{"formula": "TiZr2S6", "case": "two-dimensional (2D) nanosheet, +2.4% in-plane uniaxial strain perpendicular to the shortest lattice vector", "xc": "PBEsol", "strain energy E_s [meV per atom]": 4.844, "2D uniaxial stress σ (positive in tension) [N/m]": 1.756}
{"formula": "BaSrTi2O6 (BST50)", "sg": "No. 225", "case": "[001] axis strained uniaxially by -0.8%", "xc": "PBE", "V/N [Å3/atom]": 12.6}
{"formula": "Sn3GeO8", "sg": "No. 12", "xc": "MS2", "directional harmonic mean hole mass ⟨1/m_h*⟩⁻¹ [m_e]": 1.450}
{"formula": "RbMn2AsSe", "sg": "No. 119", "xc": "MACE-MPA-0 (machine-learned potential)", "remark": "not the ground state; without LO-TO splitting", "highest-frequency Γ mode without LO–TO splitting [cm-1]": 243}
{"formula": "GeSi2C3", "sg": "No. 156", "case": "lattice parameters set to PbSi2C3 values", "xc": "PBEsol", "elastic constant C33 [GPa]": 298.9, "elastic constant C44 [GPa]": 124.2}
{"formula": "In5AlN6", "sg": "No. 8", "case": "7.5 GPa", "xc": "GLLB-SC", "calculated direct band gap [eV]": 1.069}
{"formula": "HgZnSe2", "sg": "P3m1", "xc": "LDA", "mass per unit volume [g/cm^3]": 7.090, "⟨d_NN⟩ [Å]": 2.493, "a [Å]": 4.103, "length of lattice vector c [Å]": 34.05, "average Se-site bond length (4 nearest neighbors) [Å]": 2.531}
{"formula": "layered perovskite cesium antimony bromide", "case": "[1-100] axis strained uniaxially by -1%", "xc": "MACE-MPA-0+D3(BJ) (machine-learned potential)", "lowest optical phonon frequency at Γ (imaginary shown as negative) [cm-1]": 18.00}
{"formula": "SrZrO3 (strontium zirconate)", "sg": "No. 8", "xc": "vdW-DF2", "V/N [Å3/atom]": 16.1, "experiment": "SrZrO3 (Pnma): volume = 13.79 Å³/atom (diffraction)"}
{"formula": "Co4Pt3Pd", "sg": "No. 47", "case": "16 GPa", "xc": "PBEsol", "N(E) within ~0.2 eV of E_F [states/eV per atom]": 1.059, "electron spin polarization in an energy window around E_F [%]": -56.88, "largest atomic spin magnetic moment [μ_B]": 1.733}
{"formula": "rocksalt magnesium oxide", "case": "under biaxial strain of +2.4% in the (111) plane", "xc": "GW (G0W0@PBE)", "calculated direct band gap [eV]": 6.260, "experiment": "unstrained MgO (Fm-3m): band gap = 7.7 eV (direct, optical)"}
{"formula": "InGaZnO4 (IGZO)", "sg": "No. 160", "case": "[11-20] axis strained uniaxially by +2%", "xc": "r²SCAN+rVV10", "calculated bandgap [eV]": 1.62, "experiment": "unstrained InGaZnO4 (R-3m): band gap = 3.5 eV (single crystal)"}
{"formula": "h-boron nitride", "sg": "No. 194", "case": "ε_biax = +1.5% in the (0001) plane, all other strains zero", "xc": "GW (G0W0@PBE)", "calculated direct band gap [eV]": 4.932, "experiment": "BN (hexagonal (layered), P63/mmc): smallest direct gap = 6.42 eV (film, 300 K, photocurrent excitation spectroscopy)"}
{"formula": "Tm2Co2Hg", "sg": "P4/mbm", "xc": "PBE", "formation enthalpy [eV per atom]": -0.28}
{"formula": "Cd2SSe", "sg": "No. 186", "xc": "PBEsol", "remark": "doubtful", "V/N [Å3/atom]": 26.3}
{"formula": "Sn2ZrTiO6", "sg": "No. 25", "case": "[001] axis strained uniaxially by +2%", "xc": "LDA", "remark": "doubtful", "directional harmonic mean hole mass ⟨1/m_h*⟩⁻¹ [m_e]": 0.554}
{"formula": "CuS", "sg": "P42/mmc", "case": "-3% uniaxial strain along [110]", "xc": "r²SCAN", "a [Å]": 3.443, "length of lattice vector c [Å]": 6.019, "mass per unit volume [g/cm^3]": 4.458, "⟨d_NN⟩ [Å]": 2.286, "shortest S nearest-neighbour distance [Å]": 2.286, "longest S–neighbour distance in the first coordination sphere [Å]": 2.286, "experiment": "unstrained CuS (P63/mmc): density = 4.68 g/cm³"}
{"formula": "orthorhombic SiS2", "sg": "Ibam", "case": "-0.75% uniaxial strain along [010]", "xc": "PBE+D3", "V/N [Å3/atom]": 24.5, "experiment": "unstrained SiS2 (Ibam): volume = 24.65 Å³/atom (diffraction)"}
{"formula": "ZrSiO4 (zirconium silicate)", "sg": "No. 141", "case": "[001] axis strained uniaxially by +0.75%", "xc": "PBE0@PBE", "calculated bandgap [eV]": 7.63, "experiment": "unstrained ZrSiO4 (I41/amd): band gap = 7.1 eV (estimate from synchrotron-excited luminescence spectra)"}
{"formula": "TaVCo6", "sg": "No. 187", "xc": "PBEsol", "formation enthalpy [eV per atom]": -0.22}
{"formula": "AlIn3O6", "sg": "No. 8", "xc": "MACE-MPA-0 (machine-learned potential)", "lowest optical phonon frequency at Γ (imaginary shown as negative) [cm-1]": -85.25}
{"formula": "Sn3ZnO4", "sg": "No. 25", "case": "under biaxial strain of -1.5% in the (001) plane", "xc": "MACE-MPA-0+D3(BJ) (machine-learned potential)", "V/N [Å3/atom]": 17.7}
{"formula": "Ga2PAs", "sg": "No. 31", "xc": "PET-MAD-S 1.6 (machine-learned potential)", "V/N [Å3/atom]": 21.5}
{"formula": "Cd3ZnTe2Se2", "sg": "Pm", "case": "-1.5% biaxial strain in the (001) plane", "xc": "Stillinger-Weber (force field)", "strain energy E_s [meV per atom]": 3.954, "mean in-plane stress σ_∥ (positive = tensile) [GPa]": -1.449}
{"formula": "TaNb3AsP3", "sg": "No. 8", "case": "under biaxial strain of +3% in the (001) plane", "xc": "CHGNet 0.3.0 (machine-learned potential)", "strain energy E_s [meV per atom]": 11.73, "mean in-plane stress σ_∥ (positive = tensile) [GPa]": 4.043}
{"formula": "BaMoP2O8", "sg": "No. 164", "xc": "PET-OMat-S (machine-learned potential)", "remark": "without LO-TO splitting", "highest-frequency Γ mode without LO–TO splitting [cm-1]": 1134}
{"formula": "WMoS2Se2", "sg": "P-6m2", "case": "-0.5% biaxial strain in the (0001) plane", "xc": "rev-vdW-DF2", "calculated direct band gap [eV]": 0.621, "experiment": "WMoS2Se2 (alloy, P63/mmc): optical gap = 1.74 eV (nanostructure, UV-Vis absorbance)"}
{"formula": "Ca3Ga", "sg": "Fm-3m", "case": "at 2 GPa", "xc": "MACE-MPA-0 (machine-learned potential)", "V/N [Å3/atom]": 27.7}
{"formula": "La2ScInO6", "sg": "P21/c", "xc": "MACE-MPA-0+D3(BJ) (machine-learned potential)", "V/N [Å3/atom]": 13.7}
{"formula": "Ti3TaSi8", "sg": "No. 21", "xc": "SevenNet-l3i5 (machine-learned potential)", "formation enthalpy [eV per atom]": -0.56}
{"formula": "BiRuO3", "sg": "No. 160", "xc": "PBE", "magnetization M [μB/atom]": 0.18}
{"formula": "WNb", "sg": "Cmmm", "xc": "PET-MAD-S 1.6 (machine-learned potential)", "lowest optical phonon frequency at Γ (imaginary shown as negative) [cm-1]": 145.8}